How well do first-principles methods describe LuSi2 (P6/mmm)?

Lattice constant a: calculated: PBE 4.085 Å | lab: 3.75 Å (diffraction)
Volume: calculated: r2SCAN+rVV10 17.75 Å³/atom; r2SCAN 17.91 Å³/atom; PBE+D3 17.71 Å³/atom; PBE 18.21 Å³/atom; PET-OMat-S (machine-learned potential) 18.25 Å³/atom; MACE-MPA-0 (machine-learned potential) 17.58 Å³/atom | lab: 16.31 Å³/atom (diffraction); 16.44 Å³/atom (diffraction)
Lattice constant c: calculated: PBE 3.782 Å | lab: 4.04 Å (diffraction); 4.05 Å (AlB2 type)